Simulation summary

At the PET-OMat-S (machine-learned potential) level, In2AlAs2Sb in Cm shows a ΔEf of -0.23 eV per atom. In the lab, YPO4 (I41/amd) shows a refractive index of 1.72. According to HSE06+BSE, xenotime YPO4 has a binding energy Eb of the lowest-energy direct exciton of 1.011 eV, a spectral position of the lowest-energy bright exciton of 7.151 eV and a n at 589 nm including e–h interaction of 1.828. At the PBEsol level, MgZnAl4O8 in R3m shows a G_Hill of 106.7 GPa, a Hill-averaged Young's modulus of 271.3 GPa, an elastic modulus C11 of 367.8 GPa, an elastic modulus C12 of 123.8 GPa and an elastic modulus C13 of 105.0 GPa. At the PBEsol level, LiGaSnS4 in I-4 shows a Debye temperature from elastic constants of 250.3 K. At the PBEsol level, Pt4Ni6LiAu in I4/mmm shows a lowest zone-centre optic mode frequency (negative when imaginary) of 70.43 1/cm. According to PET-OMat-S (machine-learned potential), Sc2AuIn in P4/mmm (pressurized to 1 GPa) has a lowest zone-centre optic mode frequency (negative when imaginary) of 68.82 1/cm. Measurements on unstrained NbB (Cmcm) find a volume of 11.39 Å³/atom (diffraction). According to HSE06, CrB-type NbB (-1.6% (001) biaxial strain) has an atomic volume of 11.0 Å³/atom. At the r2SCAN+rVV10 level, Ag2WS4 in I-42m (+2% [100] uniaxial strain) shows a lattice parameter c of 9.477 Å, a ρ_calc of 5.195 g/cm³, a mean nearest-neighbour (NN) spacing of 2.321 Å, a distance from sulfur to the closest atom in its first coordination shell of 2.236 Å, a maximum first-shell bond length around sulfur of 2.542 Å and a strain averaged over the two transverse directions of -0.686 %. At the r2SCAN level, HfMnAu4 in C2/m ([010]–[100] shear strain: +3%) shows a density of electronic states g(E) within roughly 0.2 eV on either side of the Fermi level of 0.320 states/eV per atom, a spin polarization P close to the Fermi level of 20.09 %, a largest local spin magnetic moment μ_spin of 4.354 μ_B, an elastic strain energy of 3.505 meV atom⁻¹ and a stress in shear of 2.089 GPa. At the PBEsol level, V3B4 in Immm (-2% [100] uniaxial strain) shows a density of electronic states g(E) within roughly 0.2 eV on either side of the Fermi level of 0.403 states/eV per atom, an elastic strain energy of 6.542 meV atom⁻¹ and a σ_uniaxial (tensile > 0) of -12.68 GPa. At the BLYP level, Ta3W5 in Pmm2 shows a density of electronic states g(E) within roughly 0.2 eV on either side of the Fermi level of 0.810 states/eV per atom. At the PBEsol level, NiNb2O6 in C2/m shows a ΔEf of -2.18 eV per atom. At the HSE06 level, ZrPt8 in I4/mmm shows a ΔEf of -0.61 eV per atom. According to r2SCAN, K2HgSnSe4 in I-42m (pressurized to 4 GPa) has a lowest zone-centre optic mode frequency (negative when imaginary) of 37.31 1/cm, an average ε∞ of 6.486, a long-wavelength index of refraction (isotropic average) of 2.547 and a Δn (ne − no) of 0.495. According to rSCAN, Li2Hg2PSb in R3m (-1% uniaxial strain along [1-100]) has a density of electronic states g(E) within roughly 0.2 eV on either side of the Fermi level of 0.065 states/eV per atom. At the r2SCAN level, La2TaNb3Co4 in C222 shows an atomic volume of 18.8 Å³/atom.